DFT results

Fe2Ni3Cu in No. 123 by EAM (force field) -> single-crystal elastic constant C44 102.1 GPa, Poisson's ratio νH in the Hill approximation 0.311, polycrystalline P-wave velocity 5.062 km/s, vt (polycrystal) 2.649 km/s, ΘD (elastic) 392.5 K
NbAu2Ag in No. 123 by PET-OMat-S (machine-learned potential) -> single-crystal elastic constant C44 44.68 GPa, Poisson's ratio νH in the Hill approximation 0.362, polycrystalline P-wave velocity 3.686 km/s, vt (polycrystal) 1.712 km/s, ΘD (elastic) 219.8 K
HgAsP in No. 156 by PET-MAD-S 1.6 (machine-learned potential) -> single-crystal elastic constant C44 2.86 GPa, Poisson's ratio νH in the Hill approximation 0.330
AgAl5 in P-3m1 by PET-OMAD-S (machine-learned potential) -> single-crystal elastic constant C44 37.20 GPa, Poisson's ratio νH in the Hill approximation 0.315, polycrystalline P-wave velocity 5.709 km/s, vt (polycrystal) 2.966 km/s, ΘD (elastic) 390.7 K
Sc3HfCu2 in No. 123 by PET-OMat-S (machine-learned potential) -> single-crystal elastic constant C44 52.58 GPa, Poisson's ratio νH in the Hill approximation 0.299, polycrystalline P-wave velocity 4.571 km/s, vt (polycrystal) 2.446 km/s, ΘD (elastic) 304.1 K
BaCaP2 in No. 187 by DFT (r2SCAN) -> single-crystal elastic constant C44 28.65 GPa, Poisson's ratio νH in the Hill approximation 0.249, polycrystalline P-wave velocity 4.972 km/s, vt (polycrystal) 2.873 km/s, ΘD (elastic) 308.6 K
Ag8Cu in No. 148 by MEAM (force field) -> single-crystal elastic constant C44 30.62 GPa, Poisson's ratio νH in the Hill approximation 0.363, polycrystalline P-wave velocity 3.926 km/s, vt (polycrystal) 1.818 km/s, ΘD (elastic) 240.6 K
AgGa3Al in No. 186 by PET-MAD-S 1.6 (machine-learned potential) -> single-crystal elastic constant C44 9.10 GPa, Poisson's ratio νH in the Hill approximation 0.425, polycrystalline P-wave velocity 3.550 km/s, vt (polycrystal) 1.279 km/s, ΘD (elastic) 168.5 K
CaRhP in I41md by PET-MAD-S 1.6 (machine-learned potential) -> single-crystal elastic constant C44 35.07 GPa, Poisson's ratio νH in the Hill approximation 0.352, polycrystalline P-wave velocity 5.666 km/s, vt (polycrystal) 2.705 km/s, ΘD (elastic) 338.1 K
LaAgF4 in P4/mmm by PET-MAD-S 1.6 (machine-learned potential) -> single-crystal elastic constant C44 15.20 GPa, Poisson's ratio νH in the Hill approximation 0.349, polycrystalline P-wave velocity 4.291 km/s, vt (polycrystal) 2.068 km/s, ΘD (elastic) 275.7 K
Ba3Zr2PbO9 in No. 164 by DFT-PBEsol -> single-crystal elastic constant C44 91.00 GPa, Poisson's ratio νH in the Hill approximation 0.262, polycrystalline P-wave velocity 6.108 km/s, vt (polycrystal) 3.468 km/s, ΘD (elastic) 466.2 K, harmonic mean of the directional hole effective masses 1.187 m_0
chalcopyrite AgGaSe2 in I-42d by PET-MAD-S 1.6+D3(BJ) (machine-learned potential) -> single-crystal elastic constant C44 19.39 GPa, Poisson's ratio νH in the Hill approximation 0.368, polycrystalline P-wave velocity 3.673 km/s, vt (polycrystal) 1.676 km/s, ΘD (elastic) 193.9 K [measured: C44 = 21.2 GPa (inelastic neutron scattering), Debye temperature = 156 K (chalcopyrite)]